Computed values

Cd2Zn2Te3Se (C2) / DFT-HSE06 / calculated lowest direct bandgap: 1.76 eV / calculated band gap including spin-orbit coupling: 1.52 eV
BN (Fmm2) / DFT-HSE06 / calculated lowest direct bandgap: 5.92 eV [experimental value: BN (hexagonal (h-BN), P63/mmc): smallest direct gap 6.45 eV (film, doped, 300 K, photocurrent excitation spectroscopy)]
Nb6Sr14O29 (P1) / DFT-HSE06 / calculated lowest direct bandgap: 5.14 eV / mass density: 4.88 g/cc / E_hull (compound itself excluded from the hull): 41 meV per atom
Zr8O7Se9 (R3), no spin / r2SCANh / calculated lowest direct bandgap: 2.34 eV / mass density: 6.11 g/cc
KCu2VSe4 (Ama2) / DFT-HSE06 / calculated lowest direct bandgap: 1.75 eV / calculated band gap including spin-orbit coupling: 1.70 eV
BeP2 (I41/amd) / DFT-HSE06 / calculated lowest direct bandgap: 0.38 eV
half-Heusler SnNiZr (F-43m) / DFT-HSE06 / calculated lowest direct bandgap: 1.23 eV / calculated band gap including spin-orbit coupling: 0.59 eV [experimental value: smallest direct gap 1.0 eV (half-Heusler, single crystal, optical reflectivity with Kramers-Kronig analysis), band gap 0.5 eV (half-Heusler, single crystal, angle-resolved photoemission spectroscopy)]
Ga3O7As (R3m), nonmagnetic calculation / r2SCANh / calculated lowest direct bandgap: 4.57 eV / mass density: 5.22 g/cc
BiSr2H (P4/nmm) / DFT-HSE06 / calculated lowest direct bandgap: 1.68 eV / calculated band gap including spin-orbit coupling: 0.77 eV
TaDyO4 (P2/c) / DFT-HSE06 (remark: 4f levels left out) / calculated lowest direct bandgap: 6.11 eV / calculated band gap including spin-orbit coupling: 5.63 eV
double perovskite YBa2SbO6 (Fm-3m) / DFT-HSE06 / calculated lowest direct bandgap: 5.69 eV / calculated band gap including spin-orbit coupling: 5.69 eV
SbAsSe3 (P21/c) / DFT-HSE06 / calculated lowest direct bandgap: 1.82 eV